Computed values

GW (G₀W₀@PBE) predicts that GeO$_2$ (germania) (space group P4$_1$2$_1$2) (at 6 GPa) has a theoretical VBM–CBM gap of 5.60 eV. As measured, GeO2 (rutile, P42/mnm) at ambient pressure has a band gap of 4.68 eV (10 K, optical absorption).
LDA predicts that Al$_2$Sc$_3$InN$_6$ (space group P3m1) (at the lattice parameters of InGa$_3$Al$_2$N$_6$) has a theoretical VBM–CBM gap of 1.99 eV.